Simulation summary

formula, space group, system, method, remark, result, experiment
Bi4As2Se3O, "Cm, #8", -, HISS, -, calculated E_g 0.93 eV, -
dinickel germanide, "P6_3/mmc, #194", -, HSE06, without LO-TO splitting, highest-frequency Γ mode without LO–TO splitting 298 cm^-1, -
Pt4Ni, C2/m, -, optPBE-vdW, -, atomic volume 15.1 Å³/atom, -
PbMnY, "P6_3/mmc, #194", on the lattice of ScMnPb, MACE-MPA-0 (machine-learned potential), -, lowest optical phonon frequency at Γ (imaginary shown as negative) 72.83 cm^-1, -
Ga2Au5Cu, "I4/mmm, #139", -, GGA-PBEsol, -, atomic volume 16.1 Å³/atom, -
BeInAlSe4, I-4, -, GGA-PBEsol, without LO-TO splitting, highest-frequency Γ mode without LO–TO splitting 487 cm^-1, -
AgTi2, "I4/mmm, #139", -2% uniaxial strain along [100], rSCAN, -, calculated E_g 0.00 eV, -
zirconium orthogermanate, "Cmmm, #65", -, GGA-PBEsol, -, transverse wave speed c_T in a polycrystalline solid 4.355 km s⁻¹; Debye characteristic temperature from elastic data 647.9 K, -
BiLu2SbO6, "R3, #146", +0.5% biaxial strain in the (0001) plane, PET-MAD-S 1.6 (machine-learned potential), -, atomic volume 16.1 Å³/atom, -
Ge2As2O, "Cmc2_1, #36", -, HSE06, -, calculated E_g (direct) 1.719 eV, -
SnGe5C2, Cmm2, -, PET-OMAD-S (machine-learned potential), -, Debye characteristic temperature from elastic data 355.4 K, -
SnZnAu2Se3S, "Cm, #8", -, GW (G0W0 from HSE06), -, calculated E_g (direct) 0.701 eV, -
IrPd, P-6m2, -, LDA, -, basal-plane ρλ 6.098 10⁻¹⁶ Ω m²; ρ_0 × λ (∥ c) 4.073 10⁻¹⁶ Ω m², -
Pt3Sb, "P6_3/mmc, #194", on the lattice of Rh3Sb, r2SCAN+D3(BJ)+SOC, -, density of states within about 0.2 eV of the Fermi energy 0.614 states/eV per atom, -
Al2CN2O2, "P6_3/mmc, #194", -, GGA-PBEsol, -, atomic volume 9.9 Å³/atom, -
Ga2CuAgTeS3, "Cm, #8", -, PET-MAD-S 1.6+D3(BJ) (machine-learned potential), -, E_f -0.58 eV per atom, -
AlGa2PAs2, "I-4m2, #119", +1.6% biaxial strain in the (001) plane, GFN1-xTB (tight binding), -, atomic volume 23.0 Å³/atom, -
zinc-blende gallium mononitride, -, -1% biaxial strain in the (110) plane, HSE06, -, calculated E_g (direct) 3.065 eV, "unstrained GaN (zincblende, F-43m): band gap = 3.28 eV (0 K)"
Zn2HgSeTe2, "Imm2, #44", +0.5% uniaxial strain along [010], PET-MAD-S 1.6+D3(BJ) (machine-learned potential), -, atomic volume 28.3 Å³/atom, -
GaBP2, P-4m2, +2.4% biaxial strain in the (110) plane, PET-OMat-S (machine-learned potential), -, "E_strain 10.79 meV per atom; average in-plane normal stress (+ tensile, − compressive) 4.430 GPa", -
SnTiS2Te2, "P3m1, #156", -, optPBE-vdW, -, density of states within about 0.2 eV of the Fermi energy 0.295 states/eV per atom; G_H 14.31 GPa; aggregate Young's modulus Y (VRH) 36.48 GPa; elastic stiffness constant C11 82.26 GPa; elastic stiffness constant C12 28.27 GPa; elastic stiffness constant C13 10.36 GPa, -
Na3HCl2, "P-3m1, #164", -, LDA, -, orientationally averaged effective hole mass (harmonic average) 1.936 m_0, -
CZSiS, "Pmn2_1, #31", -0.75% biaxial strain in the (001) plane, GGA-PBEsol, -, atomic volume 17.4 Å³/atom, "unstrained Cu2ZnSiS4 (Pmn21): volume = 18.26 Å³/atom (296 K, diffraction)"
Ni7Ge, "Fm-3m, #225", +3.6% biaxial strain in the (001) plane, HSE06, doubtful, lowest optical phonon frequency at Γ (imaginary shown as negative) 115.4 cm^-1, -